First-principles data

1. τ-AlMn (space group P4/mmm): r2SCAN meta-GGA average volume per atom 13.5 Å³ per atom
2. CuPt₃Y₂ (space group P6₃/mmc): r2SCAN meta-GGA average volume per atom 18.1 Å³ per atom
3. FePtCu3 (space group Cm): GGA-PBEsol average volume per atom 12.4 Å³ per atom
4. CSSc₆Zn₂ (space group C2/m): r2SCAN+rVV10 average volume per atom 18.9 Å³ per atom
5. Cl₂F₂RbSc (space group P4/mmm): DFT-LDA average volume per atom 21.8 Å³ per atom
6. Cl₈FH₃La₄ (space group Imm2): SevenNet-0+D3(BJ) (machine-learned potential) (remark: doubtful: it relaxed to a cell whose proportions differ from the given one's by over 8%) average volume per atom 21.5 Å³ per atom
7. AlSb (space group P4₂/mnm): r2SCAN meta-GGA average volume per atom 31.0 Å³ per atom; vs experiment: AlSb (F-43m): volume = 28.86 Å³/atom (diffraction)
8. Co₂MoRu₁₀Ta₃ (space group I4/mmm): GGA-PBEsol average volume per atom 13.8 Å³ per atom
9. Cs₃Ga₂O₆Tl (space group C2/m): GGA-PBEsol average volume per atom 15.6 Å³ per atom
10. AlB2-type HfB2 (space group P6/mmm): MACE-MPA-0 (machine-learned potential) average volume per atom 10.0 Å³ per atom; vs experiment: volume = 9.90 Å³/atom (diffraction)
11. Ag2GeS2Se (space group Cmc21): HSE06 hybrid DFT average volume per atom 23.9 Å³ per atom
12. AgOSSb (space group P4/nmm): r2SCAN+D3(BJ) average volume per atom 16.5 Å³ per atom